DFT results

rVV10 predicts that Au4In7Sb (Amm2) has a DOS within ~0.4 eV of E_F of 0.324 states/eV per atom. PW91 gives Ru3O4 (I41/amd) (on the lattice of Fe3O4) a DOS within ~0.4 eV of E_F of 0.962 states/eV per atom. PBE gives Li₄Sr (P6₃/mmc) (+2.4% uniaxial strain along [0001], other dimensions held) a DOS within ~0.4 eV of E_F of 0.643 states/eV per atom, an E_strain of 0.963 meV/atom and a uniaxial normal stress (compression negative) of 0.448 GPa. PBE predicts that HfZrN2 (C2/m) has a DOS within ~0.4 eV of E_F of 0.305 states/eV per atom and an E − E(C2/m ordering) of -4.496 meV/atom. MS2 predicts that PbGe₂SnTe₅ (P3m1) (P3m1 order with 30% unlike pairs) has a DOS within ~0.4 eV of E_F of 0.477 states/eV per atom. rev-vdW-DF2 gives Ru4IrCu3Al6 (Amm2) (+1.5% biaxial strain in the (001) plane) a DOS within ~0.4 eV of E_F of 0.514 states/eV per atom. PBE gives CaNi₄O₈ (R3̄m) (-1.2% biaxial strain in the (0001) plane) (remark: doubtful) a DOS within ~0.4 eV of E_F of 0.505 states/eV per atom and a spin polarisation near the Fermi level of 40.16 %. PBEsol predicts that Mn6PtNi5 (P2/m) (-3.6% biaxial strain in the (010) plane) has a DOS within ~0.4 eV of E_F of 0.724 states/eV per atom, a spin polarisation near the Fermi level of -29.49 % and a largest local spin magnetic moment μ_spin of 3.521 μ_B. LDA predicts that TiWAlC (P6₃mc) has a DOS within ~0.4 eV of E_F of 0.402 states/eV per atom and an E − E(P3̄m1 ordering) of -90.78 meV/atom. PBEsol predicts that Pb₉Si₇ (Cm) has a DOS within ~0.4 eV of E_F of 0.226 states/eV per atom. LAK predicts that Mn2GaAlSn2 (P4mm) (spins alternating (100) planes) has a DOS within ~0.4 eV of E_F of 0.408 states/eV per atom and a largest local spin magnetic moment μ_spin of 3.555 μ_B. PBE predicts that MoSn₃S₈ (R3̄m) has a DOS within ~0.4 eV of E_F of 0.477 states/eV per atom. r2SCAN gives FeNiO2 (P3m1) a DOS within ~0.4 eV of E_F of 0.475 states/eV per atom, a spin polarisation near the Fermi level of -99.96 % and a largest local spin magnetic moment μ_spin of 3.722 μ_B. LDA predicts that HfTiTaN3 (P-3m1) (P-3m1 order with 0% unlike pairs) has a DOS within ~0.4 eV of E_F of 0.376 states/eV per atom and an E − E(P3m1 ordering) of 17.58 meV/atom. PBEsol gives pyrite palladium diselenide (-2.4% uniaxial strain along [110], other dimensions held) a DOS within ~0.4 eV of E_F of 0.577 states/eV per atom, an E_strain of 4.758 meV/atom and a uniaxial normal stress (compression negative) of -3.318 GPa. WC predicts that CoAg₂Al₂ (R3̄m) (no spin) has a DOS within ~0.4 eV of E_F of 0.582 states/eV per atom. MS2 predicts that Re₃CuZn₄ (Im3̄m) has a DOS within ~0.4 eV of E_F of 0.813 states/eV per atom. PBEsol gives chromium diantimonide (CrSb₂) (Pnn2) (-2.4% uniaxial strain along [010]) a DOS within ~0.4 eV of E_F of 0.374 states/eV per atom, a largest local spin magnetic moment μ_spin of 2.434 μ_B, an E_strain of 5.820 meV/atom and a uniaxial normal stress (compression negative) of -3.521 GPa. As measured, unstrained CrSb2 (marcasite, Pnnm) has an ordered moment of 1.94 μB (for Cr, neutron diffraction). PBEsol predicts that WC2 (P63/mmc) (on the lattice of WB2) has a DOS within ~0.4 eV of E_F of 0.476 states/eV per atom. PBE gives TaNb2WCo8 (R3m) (spins ferromagnetic) a DOS within ~0.4 eV of E_F of 1.566 states/eV per atom, a spin polarisation near the Fermi level of -7.77 % and a largest local spin magnetic moment μ_spin of 0.413 μ_B. revPBE predicts that schreibersite (triiron phosphide) has a DOS within ~0.4 eV of E_F of 0.846 states/eV per atom, a spin polarisation near the Fermi level of -40.29 % and a largest local spin magnetic moment μ_spin of 2.342 μ_B. Experimentally, it has an ordered moment of 1.83 μB (for Fe, neutron diffraction). LAK gives NiMn (P4/mmm) (on the lattice of PtMn) (remark: doubtful: the run may have ended in a false, metastable or unconverged electronic or spin state) a DOS within ~0.4 eV of E_F of 0.573 states/eV per atom and a largest local spin magnetic moment μ_spin of 4.053 μ_B. PBEsol predicts that Tl5AuBi6 (I4/mmm) (remark: doubtful) has a DOS within ~0.4 eV of E_F of 0.601 states/eV per atom. PBE+D3(BJ) predicts that HfZrTa₂Te₈ (P2/m) (+2.4% uniaxial strain along [010], other dimensions held) has a DOS within ~0.4 eV of E_F of 0.479 states/eV per atom, an E_strain of 4.369 meV/atom and a uniaxial normal stress (compression negative) of 2.020 GPa. LDA gives CrGa₄ (Im3̄m) a DOS within ~0.4 eV of E_F of 0.139 states/eV per atom. r2SCAN predicts that BaPb₃ (R3̄m) (+1.5% shear strain between [0001] and [11-20]) has a DOS within ~0.4 eV of E_F of 0.479 states/eV per atom, an E_strain of 0.449 meV/atom and a shear component of the stress tensor of 0.280 GPa. PBE predicts that Al₃N₂P (P3m1) has a DOS within ~0.4 eV of E_F of 0.062 states/eV per atom. PBEsol gives YTi₄Cu₃O₁₂ (Im3̄) (-0.8% uniaxial strain along [111]) a DOS within ~0.4 eV of E_F of 0.343 states/eV per atom and a largest local spin magnetic moment μ_spin of 0.001 μ_B. PBE gives RuIr₃O₈ (R3̄) (-1.6% biaxial strain in the (0001) plane) (remark: doubtful) a DOS within ~0.4 eV of E_F of 0.590 states/eV per atom. r2SCAN predicts that Hf₂Zr₃NbN₆ (P3m1) (+2.4% shear strain between [1-100] and [0001]) has a DOS within ~0.4 eV of E_F of 0.269 states/eV per atom. PBE predicts that Fe7Co5Ni2 (Cmmm) (+2.25% shear strain between [100] and [001]) has a DOS within ~0.4 eV of E_F of 0.942 states/eV per atom, a spin polarisation near the Fermi level of -67.31 %, a largest local spin magnetic moment μ_spin of 2.804 μ_B, an E_strain of 2.143 meV/atom and a shear component of the stress tensor of 2.673 GPa. LDA predicts that Pt₃Fe (P4/mmm) (-0.8% uniaxial strain along [100]) has a DOS within ~0.4 eV of E_F of 1.030 states/eV per atom, a largest local spin magnetic moment μ_spin of 3.038 μ_B, an E_strain of 0.705 meV/atom and a uniaxial normal stress (compression negative) of -1.862 GPa. Experiment gives unstrained Pt3Fe (phase not stated) an ordered moment of 3.3 μB (for Fe).